First-principles data

Formula, Space group, Case, measured, Method, Remark, Result
AsBi2ScSe4Te2, Cm, -, -, r2SCAN+D3(BJ), -, mass density 6.530 g cm⁻³; mean distance to the closest neighbouring atom 2.775 angstrom; cell length a 19.72 angstrom; b 4.028 angstrom; c 7.142 angstrom; conventional unit-cell parameter β 96.25 degrees
BiIn2Pt4SbTi4, I-4, +3% uniaxial strain parallel to [110], -, r2SCAN+D3(BJ)-ATM, -, energy relative to the unstrained structure 8.474 meV per atom; uniaxial stress (tension positive) 4.596 GPa
Te2Se, P63mc, -, -, DSH, -, calculated energy gap 0.76 eV
zinc tin nitride (ZnSnN2), R-3m, -, -, DFT-r2SCAN, -, atomic volume 11.2 Å³ per atom
CGe2Sn3, I-4m2, "+2% [001] uniaxial strain, lateral dimensions fixed", -, HSE12s, -, calculated energy gap 0.00 eV
BaCuPt, P-6m2, -, -, DFT-PBEsol, -, average DOS within approximately ±0.2 eV of the Fermi level 0.401 states/eV per atom; average vF 5.830 10⁵ m/s; ħω_p (directional average) 3.964 eV; ωp (basal plane) 4.455 eV; Drude plasma energy ħω_p along the c axis 2.731 eV; direction-averaged ρλ 19.03 10⁻¹⁶ Ω m²
Au3Sn6BiSb2, C2/m, -, -, DFT-PBEsol, -, atomic volume 25.4 Å³ per atom
AuF2, Cmce, +1% uniaxial strain along [001], -, HISS, -, average DOS within approximately ±0.2 eV of the Fermi level 0.315 states/eV per atom
IrNiTa, Imm2, -, -, DFT-r2SCAN, -, min. optical phonon freq. at Γ (imag. as negative) 122.9 cm⁻¹
FeSc, Pm-3m, -, -, PBEsol+DMFT, -, largest screened d-shell local moment in the paramagnetic phase 0.706 μ_B; largest instantaneous d-electron local moment 1.827 μ_B; effective mass enhancement 1.647
Au4BaLa, Cmmm, -, -, r2SCAN+D3(BJ)-ATM, -, atomic volume 26.1 Å³ per atom
Y2PdAl6, P-3m1, -, -, DFT-HSE06, doubtful: it includes the strain energy of another functional's geometry, ΔHf -0.64 eV atom⁻¹
Pt3Si2, P-3m1, -, -, DFT-r2SCAN, -, mass density 13.30 g cm⁻³; mean distance to the closest neighbouring atom 2.457 angstrom; cell length a 4.098 angstrom; c 5.509 angstrom; average distance from the Pt site to its first coordination shell 2.865 angstrom
AuNb, P4/mmm, -, -, PET-OMat-S (machine-learned potential), -, ΔHf -0.13 eV atom⁻¹
ordered AgBSe0.5Te1.5, C2, -1.5% biaxial strain parallel to (001), -, DFT-r2SCAN, -, distance from B to its farthest first-shell neighbor 2.321 angstrom; strain perpendicular to the (001) plane 1.292 %
BaO3Pd, P6_3/mmc, -, -, DFT-r2SCAN, -, atomic volume 14.8 Å³ per atom
Al4Ga, I4/m, on the lattice of Al4Si, -, mBEEF, -, average DOS within approximately ±0.2 eV of the Fermi level 0.361 states/eV per atom
GePtZr, F-43m, -, -, LDA+SOC, doubtful: it includes the strain energy of another functional's geometry, ΔHf -1.02 eV atom⁻¹
As2CaPd2, I4/mmm, -, -, DFT-r2SCAN, -, atomic volume 19.0 Å³ per atom
Ni3Pt, R-3m, +1.5% shear deformation between [1-100] and [0001], -, PET-OMat-S (machine-learned potential), without LO-TO splitting, top zone-centre optical mode 281 cm⁻¹
tetragonal Heusler FeRh2Sn, -, -, saturation moment per atom 0.925 μB, GAM, -, magnetization M 1.01 μB per atom
Ti3Cu2, I4/mmm, -, -, SevenNet-0 (machine-learned potential), without LO-TO splitting, top zone-centre optical mode 226 cm⁻¹
rock-salt aluminum nitride, -, -, "AlN (2H, P63mc): band gap 6.2 eV (direct)", DFT-HSE06, -, calculated energy gap 6.03 eV
Hf2PtSSe3Te2, Cm, +3% biaxial strain parallel to (001), -, SevenNet-l3i5+D3(BJ) (machine-learned potential), without LO-TO splitting, top zone-centre optical mode 297 cm⁻¹